First-principles data

When Cd2ZnTe3 (Imm2) is calculated with DFT-PBEsol, the lattice constant a is 4.478 Å, the lattice constant b is 13.46 Å, the lattice constant c is 6.367 Å, the density is 5.823 g/cm³ and the mean distance to the nearest neighbour is 2.691 Å. When ZrTi3O8 (Cm) (+2% biaxial strain in the (010) plane) is calculated with DFT-PBEsol, the longest distance from Ti to its first shell of neighbours is 2.154 Å and the strain normal to the (010) plane is -1.633 %. We ran DFT-PBEsol on ScZnGaO4 (R3m) (at the lattice parameters of ScZnInO4) and found that its hole mass (harmonic mean over directions) is 0.661 m_e. When NbN (Fm-3m) (P = 9 GPa) is calculated with PET-OMAD-S (machine-learned potential), the bulk modulus is 355 GPa. In experiments on NbN (Fm-3m) at ambient pressure, the bulk modulus is 348 GPa. We ran vdW-DF-C09 on Pd8In3Bi (P-6m2) and found that its density of states within about 0.4 eV of the Fermi level is 0.432 states/eV per atom. We ran CHGNet 0.3.0+D3(BJ) (machine-learned potential) on Bi2TeI (R-3m) (-1.5% equibiaxial strain in (0001)) and found that its energy relative to the unstrained cell is 0.706 meV/atom and its mean in-plane stress, positive in tension is -0.199 GPa. When Co4Al3Si (R3) (-0.8% equibiaxial strain in (0001)) is calculated with DFT (r2SCAN), the density of states within about 0.2 eV of the Fermi level is 0.666 states/eV per atom, the spin polarisation near the Fermi level is -33.55 % and the largest spin moment on one atom is 0.774 μB. When B1 NaCl (under uniaxial strain of +1.5% in the [111] direction) is calculated with PBE+D3, the energy relative to the unstrained cell is 0.471 meV/atom and the uniaxial stress, positive in tension is 0.487 GPa. When Ga2NP (R3m) is calculated with DFT (r2SCAN), the density of states within about 0.2 eV of the Fermi level is 0.058 states/eV per atom. When Co4B3 (C2/c) is calculated with DFT-PBEsol (remark: doubtful: the average over energy may be far from the value at the Fermi level itself, and can even change the other way), the density of states within about 0.4 eV of the Fermi level is 0.920 states/eV per atom. We ran GFN1-xTB (tight binding) on ZrSi4C5 (P3m1) and found that its elastic constant C44 is -31.44 GPa. We ran DFT-PBEsol on KCuVN2 (P-4m2) (under uniaxial strain of -1% in the [110] direction) and found that its density of states within about 0.2 eV of the Fermi level is 0.406 states/eV per atom, its spin polarisation near the Fermi level is 27.12 %, its largest spin moment on one atom is 0.739 μB, its energy relative to the unstrained cell is 1.103 meV/atom and its uniaxial stress, positive in tension is -2.216 GPa. When LaBiGa2O6 (P4/mmm) is calculated with SevenNet-l3i5 (machine-learned potential), the bulk modulus is 183 GPa. When Mg2ZrGeO6 (R3) is calculated with SevenNet-0 (machine-learned potential), the volume is 11.0 Å³/atom. When Pb2HfRuO6 (P4/mmm) is calculated with SevenNet-l3i5 (machine-learned potential) (remark: without LO-TO splitting), the top optical phonon is 755 cm-1. When Zn2GeSiN4 (P21) (+3% equibiaxial strain in (001)) is calculated with DFT-PBEsol, the energy relative to the unstrained cell is 22.54 meV/atom and the mean in-plane stress, positive in tension is 11.00 GPa.